Computed values

Crystal  Space group  Case  Theory  Mean atomic volume [Å³ per atom]  lab value
Nb  Fddd  -  DFT (PBEsol)  17.8  Nb (Im-3m): volume 18.07 Å³/atom (diffraction)
In2Si4O11  P-1  -  r²SCAN+D3(BJ)  14.6  -
vacancy-ordered double perovskite Rb2WCl6  -  -  r2SCAN meta-GGA  27.4  volume 27.42 Å³/atom (293 K, diffraction)
CdAgRhH6  F-43m  -  optB88-vdW  9.3  -
Ta2ZnAl  Amm2  (001)-plane biaxial strain: +3%  r²SCAN+SOC  16.8  -
Sc2O2Se  P-3m1  -  DFT (PBEsol)  14.0  -
SiGe  P6_3mc  -  DFT-LDA  20.6  -
TaPt  P4/mmm  -  DFT-LDA  15.5  -
IrCu7  P4/mmm  -  DFT-LDA  11.4  -
LiYS2  I4_1/amd  (001)-plane biaxial strain: -0.8%  r2SCAN meta-GGA  20.4  -
ScAs3Te6  R3m  -  vdW-DF-cx  27.7  -
CdPd2Cu  Fm-3m  -  AM05  14.8  -
TiRuSi  I4mm  -  DFT (PBEsol)  13.6  TiRuSi (Ima2): volume 14.16 Å³/atom (diffraction)
MnGaSn  I4mm  (001)-plane biaxial strain: +0.5%  HISS  20.5  -
Cd3Se2Te  Imm2  -  DFT (PBEsol)  30.0  -
LiBa4CuC2O10  I-42m  +1.5% uniaxial deformation along [100]  HSE06 hybrid DFT  14.2  -